{"formula": "Li3Cd", "sg": "Pm-3m", "xc": "MACE-MPA-0 (machine-learned potential)", "formation energy from the elements [eV per atom]": -0.2}
{"formula": "LaY3Se4", "sg": "Pm-3m", "xc": "GGA-PBE", "formation energy from the elements [eV per atom]": -1.8}
{"formula": "TiTa3NbC5", "sg": "R3m", "xc": "r²SCAN", "remark": "doubtful: it includes the strain energy of another functional's geometry", "formation energy from the elements [eV per atom]": -0.8}
{"formula": "Al4SbAs3", "sg": "P-43m", "xc": "LDA", "formation energy from the elements [eV per atom]": -0.4}
{"formula": "cubic scandium gallium aluminum nitride (ScGaAl6N8)", "sg": "No. 216", "xc": "AM05", "remark": "doubtful: it includes the strain energy of another functional's geometry", "formation energy from the elements [eV per atom]": -1.4}
{"formula": "orthorhombic Mn-Fe-Co compound MnFeCo", "sg": "No. 42", "xc": "GGA-PBEsol", "remark": "doubtful", "formation energy from the elements [eV per atom]": 0.1}
{"formula": "tetragonal Ag-Cu-Sn compound AgCuSn", "sg": "No. 139", "xc": "r²SCAN", "remark": "doubtful: it includes the strain energy of another functional's geometry", "formation energy from the elements [eV per atom]": 0.1}
{"formula": "trigonal titanium sulfide (TiS2)", "sg": "No. 164", "xc": "PBE+D3(BJ)", "formation energy from the elements [eV per atom]": -1.4, "measured": "formation enthalpy = -400.8 kJ/mol (298.15 K)"}
{"formula": "tetragonal FeTe", "case": "sheet, 1 layer thick", "xc": "rev-vdW-DF2", "formation energy from the elements [eV per atom]": 0.0}
{"formula": "monoclinic SnPtS2Se2", "sg": "No. 6", "xc": "MACE-MPA-0+D3(BJ) (machine-learned potential)", "formation energy from the elements [eV per atom]": -0.4}
{"formula": "hexagonal GaTe", "sg": "P63/mmc", "case": "sheet, 1 layer", "xc": "rev-vdW-DF2", "formation energy from the elements [eV per atom]": -0.3}
{"formula": "tetragonal Mn-Fe-Co compound MnFeCo2", "sg": "No. 99", "xc": "LDA", "remark": "doubtful: it includes the strain energy of another functional's geometry", "formation energy from the elements [eV per atom]": 0.0}
{"formula": "rhombohedral magnesium cadmium zinc telluride (MgCd2Zn2Te5)", "sg": "No. 160", "xc": "LDA", "remark": "doubtful: it includes the strain energy of another functional's geometry", "formation energy from the elements [eV per atom]": -0.3}
{"formula": "orthorhombic cobalt nickel silicide (CoNiSi2)", "sg": "No. 26", "xc": "GGA-PBE", "formation energy from the elements [eV per atom]": -0.5}
{"formula": "HfTiO4", "sg": "I41/a", "xc": "WC", "remark": "doubtful: it includes the strain energy of another functional's geometry", "formation energy from the elements [eV per atom]": -3.3, "measured": "HfTiO4 (orthorhombic alpha-PbO2 type, disordered, Pbcn): formation enthalpy = -2034 kJ/mol (powder, 298 K, oxide-melt solution calorimetry with tabulated oxide enthalpies)"}
{"formula": "monoclinic Ge2BiSbTe5", "sg": "No. 8", "xc": "LDA", "remark": "doubtful: it includes the strain energy of another functional's geometry", "formation energy from the elements [eV per atom]": -0.1}
{"formula": "monoclinic Ti2Cl3Br3", "sg": "No. 8", "xc": "PBE+D3(BJ)", "formation energy from the elements [eV per atom]": -1.6}
{"formula": "orthorhombic Ti-Fe-Co-Ga compound Ti4FeCo5Ga2", "sg": "No. 38", "xc": "GGA-PBEsol", "remark": "doubtful: it includes the strain energy of another functional's geometry", "formation energy from the elements [eV per atom]": -0.4}
{"formula": "hexagonal tantalum niobium nitride (TaNbN2)", "sg": "No. 174", "xc": "LDA", "formation energy from the elements [eV per atom]": -1.8}
{"formula": "orthorhombic CuVSSe", "sg": "No. 25", "xc": "PW91", "remark": "doubtful: it includes the strain energy of another functional's geometry", "formation energy from the elements [eV per atom]": -0.5}
{"formula": "trigonal RhAsI", "sg": "No. 156", "case": "sheet, 1 layer thick", "xc": "LDA", "remark": "doubtful: it includes the strain energy of another functional's geometry", "formation energy from the elements [eV per atom]": -0.2}
{"formula": "CuAgZn4In2Se8", "sg": "Amm2", "xc": "optB88-vdW", "remark": "doubtful: it includes the strain energy of another functional's geometry", "formation energy from the elements [eV per atom]": -0.5}
{"formula": "tetragonal Ag-Au-Sn compound AgAuSn", "sg": "No. 107", "xc": "GGA-PBEsol", "formation energy from the elements [eV per atom]": -0.1}
{"formula": "TiCuAl2", "sg": "Imm2", "xc": "GGA-PBE", "formation energy from the elements [eV per atom]": -0.2}